Calculated properties

ordered PbZr₀.₅Ti₀.₅O₃ (Amm2, #38), -1.5% isotropic strain within the (001) plane | PBE+U (remark: doubtful) | hole mass (harmonic mean over directions): 0.618 m_e
Pd₃Au₂CuSn₂ (Pmm2, #25) | MACE-MPA-0 (machine-learned potential) | shear modulus (Hill average): 20.24 GPa | Young's modulus (Hill average): 57.35 GPa | Poisson's ratio (Hill average): 0.417 | longitudinal speed of sound in a polycrystal: 3.396 km/s | transverse speed of sound in a polycrystal: 1.283 km/s | elastic Debye temperature: 168.2 K
GaAs (gallium arsenide) | HSE06@PBE | theoretical band gap: 1.24 eV [measured: band gap = 1.42 eV (zincblende, 297 K, earlier measurement quoted from literature)]
Ti₂ZrCN₂ (P3m1, #156), uniaxial strain ε = +2% along [11̄00] | r²SCAN | mean transverse strain: -0.431 %
TiNbVN₃ (P3m1, #156), -0.8% isotropic strain within the (112̄0) plane | GGA-PBE | lattice constant a: 2.861 Å | lattice constant c: 8.157 Å | density: 6.670 g/cm³ | mean distance to the nearest neighbour: 2.118 Å | shortest distance from Ti to its first shell of neighbours: 2.142 Å | longest distance from Ti to its first shell of neighbours: 2.151 Å
Zr₃Se₄Te₂ (P3̄m1, #164) | PBE+D3(BJ) (remark: doubtful) | lattice constant c: 18.64 Å
MnFe₂Co₂ (Fmmm, #69), +2.25% (001) biaxial strain, out-of-plane dimension fixed | GGA-PBEsol (remark: doubtful) | energy relative to the unstrained cell: 14.29 meV/atom
ordered PbHf₀.₅Ti₀.₅O₃ (P4/mmm, #123) | GGA-PBEsol (remark: without LO-TO splitting) | highest zone-center phonon: 751 cm-1
Hf3ZrS8 (I-42m) | WC | theoretical band gap: 0.94 eV
CdMnCl₄, 2D slab, uniaxial strain of +2% in the sheet plane, transverse to the shortest primitive vector, no Poisson relaxation | GGA-PBEsol | ionization potential: 6.21 eV
ordered In₀.₅Al₀.₂₅Ga₀.₂₅N (P3m1, #156) | r²SCAN+D3(BJ) | theoretical smallest direct gap: 1.023 eV
wurtzite InAs (P63mc) | GGA-PBE | volume: 29.4 Å³/atom [measured: InAs (F-43m): volume = 27.79 Å³/atom (diffraction)]
KHgH₂S₂ (P4̄m2, #115), at a pressure of 8 GPa | PBE+D3(BJ) | volume: 15.9 Å³/atom
TaMoW₂ (F4̄3m, #216) | r²SCAN | lowest optical phonon at the zone centre (negative if imaginary): 171.5 cm⁻¹
TiNi₂Zn (Pmmm, #47) | PET-OMat-S (machine-learned potential) (remark: without LO-TO splitting) | highest zone-center phonon: 290 cm-1
Ga₃TeSeS, 2D slab, biaxially strained in plane by +0.75% | GGA-PBE | ionization potential: 5.38 eV
ordered In₀.₁₂₅Ga₀.₂₅Al₀.₆₂₅N (P4̄2m, #111) | r²SCAN | electron effective mass: 0.25 m_e
NaLaTi₂O₆ (sodium lanthanum titanate) (P4/mmm, #123) | GGA-PBE | lowest optical phonon at the zone centre (negative if imaginary): -67.35 cm⁻¹
Hf2N (P42/mnm), -1% biaxial strain in the (001) plane | PET-OMat-S (machine-learned potential) | energy relative to the unstrained cell: 3.510 meV/atom | mean in-plane stress, positive in tension: -3.586 GPa
TaNb3Mo2C3 (P3m1) | PET-OMat-S (machine-learned potential) (remark: without LO-TO splitting) | highest zone-center phonon: 630 cm-1
orthorhombic dimolybdenum carbide, +1% isotropic strain within the (001) plane | GGA-PBE | volume: 12.6 Å³/atom
Ti₅SiC₆ (P31m, #157), fixed Sn₅SiC₆ cell | r²SCAN | mean distance to the nearest neighbour: 2.080 Å | mean distance from the Ti site to its 4 nearest neighbours: 2.160 Å
ordered Sn₀.₁Si₀.₉ (I4̄m2, #119) | LAK | electron effective mass: 0.30 m_e
GeInSbTe₄, 2D slab, fixed GeBiSbTe₄ cell | GGA-PBE | mean distance to the nearest neighbour: 2.962 Å | height between the outermost atoms: 10.79 Å | mean distance from the In site to its 6 nearest neighbours: 3.046 Å